DFT results

Experiment gives Nb3Au2 (I4/mmm) a volume of 17.34 Å³/atom (diffraction).
Q: What does r2SCAN+D3(BJ) give for tetragonal Nb3Au2 [No. 139]?
A: The volume is 17.4 Å³/atom.

Task: estimate the LAK result for monoclinic C2Si3 [No. 8] (remark: doubtful: it includes the strain energy of another functional's geometry).
Answer: formation energy 0.64 eV/atom

Task: estimate the SevenNet-l3i5 (machine-learned potential) result for hexagonal VB2 [No. 194] (remark: without LO-TO splitting).
Answer: highest zone-center phonon 902 cm-1

Q: What does hybrid DFT (HSE06) give for hexagonal Ca5Mg [No. 187]?
A: The calculated band gap is 0.00 eV.

Task: estimate the DFT (r2SCAN) result for BaLaN [P4/nmm].
Answer: density 4.966 g/cm³, mean distance to the nearest neighbour 2.907 Å, lattice constant a 4.626 Å, lattice constant c 9.071 Å and mean distance from the N site to its 4 nearest neighbours 2.458 Å

Task: estimate the DFT (PBEsol) result for orthorhombic KLi5H4At2 [No. 21] (remark: without LO-TO splitting).
Answer: highest zone-center phonon 901 cm-1

Q: What does GAM give for hexagonal HfTa2 [No. 189]?
A: The density of states within about 0.2 eV of the Fermi level is 1.471 states/eV per atom.

Q: What does r2SCAN+rVV10 give for Sn2TiSe6 [C2/m]?
A: The volume is 25.2 Å³/atom.